First-principles data

| compound | space group | system | method | remark | result | experimental value |
|---|---|---|---|---|---|---|
| Cs2Cd2SPo2 | C2/m | neutral Cd interstitial, 28-atom cell, from the pure elements | r2SCAN+D3(BJ) | - | defect formation energy 1.51 eV | - |
| Sn3Ge4 | #2 | Si on the Sn site (site 3 of 3), 1 in 12 | r²SCAN | - | lattice constant a 4.259 Å; length of lattice vector b 7.367 Å; c 12.79 Å; average distance from the dopant site to its 4 nearest neighbors 2.455 Å; relative change in mean atomic volume -2.170 % | - |
| VTaNbC3(110) | #107 | 6.5 Å film | vdW-DF2 | - | electronic density of states near the Fermi level (within about 0.2 eV) 0.551 states/eV per atom | - |
| WAl5 | P6322 | Sb substituting for W, 1 in 8 | HSE06 | - | substitutional energy 4.30 eV | - |
| YPtZnAl2(100) | #107 | 6.1 Å film | GGA-PBEsol | doubtful | electronic density of states near the Fermi level (within about 0.2 eV) 0.684 states/eV per atom | - |
| TiTaCr4 | #216 | - | r²SCAN | - | lattice constant a 6.856 Å | - |
| SrZrN2 | #166 | - | LDA | - | calculated widest band gap in the vicinity of the Fermi level 0.230 eV; calculated electronic gap between occupied and empty levels 0.230 eV | - |
| Sr2AgCuAs2 | #187 | - | CAM-B3LYP | - | calculated widest band gap in the vicinity of the Fermi level 3.041 eV; calculated electronic gap between occupied and empty levels 3.041 eV | - |
| In2AlBAs4 | #38 | Si on the B site, 1 in 4 | r²SCAN | doubtful: the moment doesn't fit the electron count, so bands are partly filled on this k-mesh | cell spin magnetic moment 0.629 Bohr magnetons; maximum atom-resolved spin moment 0.082 Bohr magnetons | - |
| Ag2Bi2O2SSe | #99 | P on the Se site, 1 in 4 | HSE06+D3(BJ) | - | substitutional energy 2.13 eV | - |
| MgYbGa4 | #187 | - | SevenNet-0 (machine-learned potential) | without LO-TO splitting | highest Γ-point phonon frequency 153 cm^-1 | - |
| sillimanite (Al2SiO5) | - | - | HSE06 | - | calculated widest band gap in the vicinity of the Fermi level 7.082 eV; calculated electronic gap between occupied and empty levels 7.082 eV | band gap 9.1 eV (single crystal, XPS valence edge plus core-level electron energy loss onset) |
| SrPdZnGa | #160 | neutral Sr vacancy, 32-atom cell, from the pure elements | HSE06 | doubtful: it includes the strain energy of another functional's geometry | defect formation energy 2.51 eV | - |
| BaIr2Sn2 | #129 | - | GGA-PBEsol | - | frequency of the lowest Γ-point optical mode (negative values denote imaginary frequencies) 46.18 cm^-1 | - |
| ordered Hf0.5Zr0.5Pd6In | #139 | - | MS-PBEl | - | electronic density of states near the Fermi level (within about 0.4 eV) 0.469 states/eV per atom | - |
| Pd2AuSnSb | #156 | neutral Sb vacancy, 30-atom cell, from the pure elements | r²SCAN | - | defect formation energy 1.10 eV | - |